Crystal & Symmetry & System & Functional & Remark & Result & observed \\
\hline
CdScCsF$_6$ & P312 & - & SevenNet-0 (machine-learned potential) & - & incompressibility 26 GPa & - \\
Pb2MgSi2O7 & P-421m & on the lattice of Ca2MgSi2O7 & SevenNet-0 (machine-learned potential) & - & Voigt–Reuss–Hill shear modulus 37.16 GPa; Young's modulus (Voigt–Reuss–Hill average) 99.22 GPa; C$_{11}$ 146.6 GPa; C$_{12}$ 75.36 GPa; C$_{13}$ 75.67 GPa; C$_{33}$ 155.4 GPa & - \\
CuFe$_2$Sc$_3$ & P4/mmm & - & r²SCAN & - & ΔE$_f$ 0.01 eV/atom & - \\
SnMgCa$_2$BaSiO$_8$ & P3 & - & HSE06 & - & calculated E$_{gap}$ 4.98 eV & - \\
C8H8N2O2 & C2/c & - & HSE06+D3(BJ) & doubtful & hole effective mass (harmonic mean over directions) 4.043 m0 & - \\
Ge6H16O4P2 & P-1 & - & HSE06+D3(BJ) & doubtful: it includes the strain energy of another functional's geometry & ΔE$_f$ -0.31 eV/atom & - \\
CuS2C2O6F6 & P-1 & - & rev-vdW-DF2 & - & volume per atom 12.6 A^3/atom & volume 13.02 Å³/atom (diffraction) \\
Ni$_7$Fe$_2$Mn$_5$ & P4/mmm & (001)-plane biaxial strain: +1.2% & PBEsol & - & length of lattice vector a 2.959 angstrom; c lattice constant 18.73 angstrom; density ρ 8.075 g/cm^3; ⟨d$_{NN}$⟩ 2.477 angstrom; minimum first-shell coordination distance d$_{min}$ of Fe 2.421 angstrom; d$_{max}$ from Fe to its first coordination shell 2.959 angstrom & - \\